| compound | symmetry | case | theory | remark | result | lab value |
|---|---|---|---|---|---|---|
| chalcopyrite copper indium diselenide | I4̄2d, No. 122 | +2% uniaxial strain parallel to [001] | PBE | - | mean atomic volume 25.4 Å3/atom | unstrained CuInSe2 (I-42d): volume = 24.30 Å³/atom (293 K, diffraction) |
| Ba₃SrNb₂O₉ | P3̄m1, No. 164 | under biaxial strain of -1.5% in the (0001) plane | PBE | - | perpendicular strain ε⊥ along the (0001) normal 1.674 % | - |
| Mg₂Gd₂Al | Fdd2, No. 43 | - | PBE+U | - | formation energy -0.11 eV/atom | - |
| Ti₂HfCN₂ | Immm, No. 71 | under biaxial strain of -2.4% in the (100) plane, other dimensions fixed | PBEsol | - | density of states within about 0.2 eV of the Fermi energy 0.303 states/eV per atom; strain energy Es 26.80 meV per atom; avg. in-plane stress (+ = tension) -18.19 GPa | - |
| cubic nickel oxide | - | 5 GPa | MACE-MPA-0 (machine-learned potential) | - | mean atomic volume 9.4 Å3/atom | NiO (Fm-3m) at ambient pressure: volume = 9.08 Å³/atom (diffraction) |
| MgLaYO₄ | I4mm, No. 107 | - | SevenNet-0 (machine-learned potential) | - | mean atomic volume 13.1 Å3/atom | - |
| InFeO₃ | R3c, No. 161 | spin-restricted | PBE+U | doubtful: it includes the strain energy of another functional's geometry | total energy with respect to the ferromagnetically initialised solution 1487 meV per Fe atom | - |
| V3Se4 | C2/m | - | PW91 | - | magnetic moment per atom 0.28 μ_B/atom | - |
| ordered Sn₀.₂Si₀.₈C | R3m, No. 160 | - | LAK | doubtful: it includes the strain energy of another functional's geometry | formation energy 0.05 eV/atom | - |
| ordered Zr₀.₇₅Ti₀.₂₅N | I4/mmm, No. 139 | - | r²SCAN | - | formation energy -1.94 eV/atom | - |
| WSeTe | - | two-dimensional (2D) nanosheet, isotropic in-plane strain of +1% | PET-OMat-S (machine-learned potential) | - | lowest optical-branch frequency at the BZ center (negative for an imaginary mode) 135.8 cm-1 | - |
| MnFeCo3Pt3 | Pmmm | - | AM05 | - | density of states within about 0.2 eV of the Fermi energy 1.397 states/eV per atom; DOS spin polarization near EF 16.37 %; largest local magnetic moment (spin contribution) 2.845 μB | - |